We ran PET-MAD-S 1.6 (machine-learned potential) on TaWMo2P4 in Pmm2 and found that its bulk modulus B0 is 199 GPa.

When YMoN3 in Ama2 is calculated with rev-vdW-DF2 (remark: doubtful: it includes the strain energy of another functional's geometry), the formation enthalpy is -1.09 eV/atom.

When the beryllium zinc telluride BeZnTe2 in P-4m2 (+1.5% uniaxial strain along [001], other dimensions held) is calculated with DFT-PBEsol, the lowest optical-branch frequency at the BZ center (negative for an imaginary mode) is 72.50 cm⁻¹, the average high-frequency dielectric constant is 8.315 and the n_avg (long-wavelength limit, mean over directions) is 2.884.

When the magnesium cobalt boride MgCoB in P4/nmm is calculated with DFT-r2SCAN, the lattice parameter along the a axis is 3.497 angstrom, the unit cell dimension c is 5.665 angstrom, the density is 4.509 g/cm³ and the ⟨dNN⟩ is 2.208 angstrom.

We ran DFT-r2SCAN on AgAlSeTe in Cc and found that its electron effective mass is 0.15 m₀.

When the magnesium oxide MgO in P3m1 (on the lattice of ZnO) is calculated with DFT-PBEsol, the theoretical band gap is 3.57 eV. Experimentally, unstrained MgO (Fm-3m) has a band gap of 7.77 eV.

We ran PET-MAD-S 1.6 (machine-learned potential) on Ga3Al2N2As3 in I-4m2 and found that its bulk modulus B0 is 99 GPa.

We ran MACE-MPA-0 (machine-learned potential) on CaNiAlSi2 in I-4m2 (on the lattice of CaPdAlSi2) and found that its lowest optical-branch frequency at the BZ center (negative for an imaginary mode) is 66.42 cm⁻¹.

We ran HSE06@PBE on Cs2TeI4Cl2 in I4/mmm and found that its theoretical band gap is 2.08 eV.

When the hafnium tin oxide Hf2Sn2O in P4/mmm is calculated with DFT-PBEsol (remark: without LO-TO splitting), the maximum zone-center phonon frequency (no LO-TO splitting) is 500 cm⁻¹.

We ran DD-RSH-CAM on the magnesium hafnium oxide MgHfO3 in R3c and found that its theoretical minimum direct band gap is 8.435 eV.

When the nickel silicide Ni5Si in Cmmm is calculated with PBEsol+DMFT, the maximum dynamically screened moment of a d shell in the paramagnetic state is 0.155 Bohr magnetons, the maximum instantaneous local moment of a d shell is 1.017 Bohr magnetons and the effective mass enhancement is 1.671.

When InAl2NP2 in P3m1 (at 16 GPa) is calculated with DFT-HSE06, the theoretical band gap is 1.23 eV.

When SiC in P-6m2 (-1% uniaxial strain along [11-20]) is calculated with r²SCAN+rVV10, the average volume per atom is 13.9 Å³/atom. When unstrained SiC (R3m) is measured, the volume is 10.34 Å³/atom (diffraction).

When ZrSn2Te6 in R-3 is calculated with HSE06+D3(BJ), the bulk modulus B0 is 42 GPa.

When the lead titanium niobium oxide Pb2TiNbO6 in P4/mmm (+2% biaxial strain in the (001) plane, other dimensions held) is calculated with CHGNet 0.3.0 (machine-learned potential) (remark: without LO-TO splitting), the maximum zone-center phonon frequency (no LO-TO splitting) is 428 cm⁻¹.

We ran r²SCANh on Ga7P3As3Sb in R3m (-1.2% uniaxial strain along [0001]) and found that its theoretical minimum direct band gap is 0.709 eV, its energy relative to the unstrained structure is 1.544 meV per atom and its longitudinal stress in uniaxial tension (+) or compression (−) is -1.853 GPa.

We ran rVV10 on HfN2O6F2 in P-3m1 (remark: doubtful: two programs disagree under rVV10; without LO-TO splitting) and found that its maximum zone-center phonon frequency (no LO-TO splitting) is 1080 cm⁻¹.

We ran DFT-HSE06 on Co2FeSn in P4/mmm and found that its formation enthalpy is -0.19 eV/atom.

When Zn5S2Se3 in Imm2 (+2.4% uniaxial strain along [010]) is calculated with r²SCAN50, the theoretical minimum direct band gap is 5.191 eV. In the lab, ZnS0.4Se0.6 (alloy, F-43m) shows a band gap of 2.83 eV (film, optical transmittance).

We ran DFT-r2SCAN on LiCo2GaSe4 in I-42m and found that its electron effective mass is 1.51 m₀.

We ran DFT-HSE06 on Mg2Zn2S3Se in P3m1 (+1% uniaxial strain along [11-20]) and found that its average volume per atom is 22.2 Å³/atom.

We ran DFT-HSE06 on rock-salt VN in Fm-3m and found that its theoretical band gap is 0.00 eV. When it is measured, the band gap is 0 eV (NaCl type, a metal, no gap).

We ran DFT-r2SCAN on the Au-Pt compound AuPt3 in Pmmm and found that its density is 20.54 g/cm³, its ⟨dNN⟩ is 2.767 angstrom, its lattice parameter along the a axis is 2.819 angstrom, its b-axis lattice constant is 3.991 angstrom, its unit cell dimension c is 5.621 angstrom and its average distance from the Au site to its 12 nearest neighbors is 2.831 angstrom.

When the Ti-Au compound TiAu2 in I4/mmm (+2.4% biaxial strain in the (100) plane, other dimensions held) is calculated with AM05, the magnetic moment is 0.12 μB per atom.

When HgZnSeS in Cc (+1.2% uniaxial strain along [010]) is calculated with DFT (LDA) (remark: doubtful: the gap is so narrow that the bands may be crossed or inverted), the theoretical minimum direct band gap is 0.057 eV.

When ordered CdS0.6Te0.4 in I-4m2 (-0.75% uniaxial strain along [001]) is calculated with DFT-r2SCAN (remark: without LO-TO splitting), the maximum zone-center phonon frequency (no LO-TO splitting) is 266 cm⁻¹.

We ran PBEsol+U on the sodium cadmium gallium oxide NaCd2GaO4 in I-42m and found that its harmonic average of the effective mass of holes over crystal directions is 0.580 m₀, its shear modulus (VRH average) is 21.06 GPa, its polycrystalline Young's modulus (Hill) is 58.23 GPa, its single-crystal elastic constant C11 is 132.6 GPa, its single-crystal elastic constant C12 is 78.59 GPa and its single-crystal elastic constant C13 is 83.03 GPa.

When Cu3AsTe4 in P-43m (at 0.5 GPa) is calculated with LAK, the average volume per atom is 27.9 Å³/atom.

We ran r²SCAN+D4 on the cesium rubidium gold bromide CsRb5Au2Br4 in C2/m (-1.5% biaxial strain in the (001) plane) and found that its lowest optical-branch frequency at the BZ center (negative for an imaginary mode) is 33.00 cm⁻¹, its average high-frequency dielectric constant is 2.828 and its n_avg (long-wavelength limit, mean over directions) is 1.682.

When the silver erbium sulfide AgErS2 in R-3m (on the lattice of KErS2) is calculated with DFT-r2SCAN (remark: doubtful: the cell isn't fully relaxed), the DOS within ~0.2 eV of EF is 1.146 states/eV per atom, the Fermi-surface average of vF is 0.563 10⁵ m/s, the spin polarization P close to the Fermi level is -98.57 % and the largest local spin magnetic moment μ_spin is 2.772 Bohr magnetons.

We ran rev-vdW-DF2 on Sn2TiS6 in C2/m (remark: without LO-TO splitting) and found that its maximum zone-center phonon frequency (no LO-TO splitting) is 336 cm⁻¹.